Compound; Symmetry; System; Theory; Remark; Result; measured
Pt2ZnSi2; C2/m; -; revTPSS; doubtful: it includes the strain energy of another functional's geometry; formation energy per atom -0.50 eV atom⁻¹; -
CdSbO2F; P21/m; +2% axial strain in the [010] direction; HSE06+D3; -; "distance from oxygen to the furthest atom in its first coordination sphere 2.154 Å; average transverse strain -1.041 %"; -
MnCo2Ge; Fm-3m; -1.5% biaxial strain in the (001) plane; DFT (LDA); -; net magnetic moment μ 1.24 μB/atom; unstrained MnCo2Ge (Fm-3m): saturation moment per atom 1.28 μB
Ti3VRh4; I4/mmm; -; DFT (r2SCAN); doubtful; "elastic stiffness c44 76.41 GPa; Hill-averaged Poisson ratio 0.351; polycrystalline longitudinal elastic wave velocity vl 5.838 km s⁻¹; transverse wave speed cT in a polycrystalline solid 2.800 km s⁻¹; Debye temperature from elastic constants 384.2 K"; -
CrHfTaC3; Imm2; -; PBEsol+DMFT; -; "long-time d-shell moment in the paramagnet (maximum over sites) 2.001 μB; largest instantaneous d-shell moment m_inst 2.596 μB"; -
C10H10Fe; P21/c; at a pressure of 1 GPa; GW (G0W0@HSE06); -; calculated direct band gap 5.414 eV; -
ordered Zr0.5Ti1.5B; Cm; -; DFT (r2SCAN); -; V/N 14.0 Å³/atom; -
GaAlBSb3; Cc; P1-type order, 71% pairs of dissimilar atoms; hybrid DFT (HSE06); -; calculated band gap 1.08 eV; -
MoCoGe; Pnma; at 6 GPa; DFT-PBEsol; -; density of states within about 0.4 eV of the Fermi energy 0.895 states/eV per atom; -
MgSi2O5; Cmcm; in the unit cell of MgTi2O5; hybrid DFT (HSE06); -; "average nearest-neighbor distance ⟨dNN⟩ 1.884 Å; average distance from the Si site to its 6 nearest neighbors 1.921 Å"; -
beta-Li3PO4; Pmn21; -1% uniaxial strain along [100]; mBEEF; -; calculated direct band gap 7.421 eV; unstrained Li3PO4 (γ, Pnma): band gap 8.0 eV (single crystal)
PtPdLiGa; P4mm; -; r2SCAN+SOC; -; V/N 13.6 Å³/atom; -
CoCuAl; I4mm; -; DFT (LDA); doubtful: it includes the strain energy of another functional's geometry; formation energy per atom -0.25 eV atom⁻¹; -
Sc8AsP5S2; Immm; -; SevenNet-l3i5 (machine-learned potential); -; formation energy per atom -1.62 eV atom⁻¹; -
Sc4ZrN5; I4/m; -; DFT (r2SCAN); -; bulk modulus K 224 GPa; -
Ni3AgCu2Sb2; R3m; -; DFT-PBEsol; -; V/N 14.1 Å³/atom; -
Hf3TaC2N2; R-3m; -; PET-OMat-S (machine-learned potential); -; V/N 11.8 Å³/atom; -
BaIn2Te4; I422; -; hybrid DFT (HSE06); -; "calculated direct band gap 1.982 eV; hole effective mass (harmonic mean over directions) 0.323 m_e"; -
ε-NbN; P63/mmc; at 3 GPa; SCAN; -; density of states within about 0.2 eV of the Fermi energy 0.519 states/eV per atom; -
LuFeZn4; F-43m; -; DFT (r2SCAN); -; V/N 15.2 Å³/atom; -
hexagonal-diamond germanium; -; (11-20) plane strained biaxially by +1.5%; DFT (r2SCAN); -; "lattice parameter along the a axis 4.036 Å; lattice parameter c 6.704 Å; calculated density 5.155 g/cm3; average nearest-neighbor distance ⟨dNN⟩ 2.466 Å; minimum first-shell distance around Ge 2.466 Å; distance from germanium to the furthest atom in its first coordination sphere 2.499 Å"; "Ge (P63/mmc): a = 3.986, c = 6.577 Å (nanostructure, synchrotron X-ray diffraction); unstrained Ge (cubic, Fd-3m): density 5.33 g/cm³ (298 K)"
Mn2FeGaN; P4/mmm; -; DFT-PBEsol; doubtful: it relaxed to a cell whose proportions differ from the given one's by over 8%; formation energy per atom -0.39 eV atom⁻¹; -
scandium oxyiodide (ScOI); C2/m; (100) plane strained biaxially by -3%; r2SCANh; -; calculated direct band gap 3.282 eV; -
Al2SSe2; Cc; in the unit cell of Ga2SSe2; optB88-vdW; -; calculated direct band gap 2.405 eV; -
ordered Sn0.5Ge0.5; C2/m; (001) plane strained biaxially by +0.8%; DFT-PBEsol; -; "density of states within about 0.2 eV of the Fermi energy 0.044 states/eV per atom; strain energy 0.950 meV per atom; mean biaxial stress (tension positive) 0.750 GPa"; -
CaAgTe2; P4/mmm; -; hybrid DFT (HSE06); -; "density of states within about 0.2 eV of the Fermi energy 0.379 states/eV per atom; average vF 7.138 10⁵ m/s"; -
TiPdAu; I4mm; -2% axial strain in the [110] direction; PBEsol+DMFT; -; calculated band gap 0.00 eV; -
La2MgN3; Immm; -; hybrid DFT (HSE06); -; calculated band gap 0.00 eV; -
CrB-type NbB; Cmcm; -; DFT (r2SCAN); -; "lattice parameter along the a axis 3.296 Å; unit-cell parameter b 8.743 Å; lattice parameter c 3.166 Å; calculated density 7.549 g/cm3; average nearest-neighbor distance ⟨dNN⟩ 2.146 Å; minimum first-shell distance around Nb 2.408 Å"; a = 3.298, b = 8.724, c = 3.166 Å (diffraction, on the paper's own axes), density 7.5 g/cm³ (theoretical (X-ray) density)
A15 V3Ir; -; +4.5% shear, axes [110] and [001]; PBEsol+DMFT; -; "long-time d-shell moment in the paramagnet (maximum over sites) 0.152 μB; largest instantaneous d-shell moment m_inst 1.853 μB; quasiparticle mass enhancement 1.232"; -
SrLaGa8; C2/m; -; MACE-MPA-0 (machine-learned potential); -; lowest zone-center optical phonon frequency (negative if imaginary) 25.79 cm^-1; -
Ba2Pd2TeSeO12; C2; -; DFT (LDA); doubtful: it includes the strain energy of another functional's geometry; formation energy per atom -1.65 eV atom⁻¹; -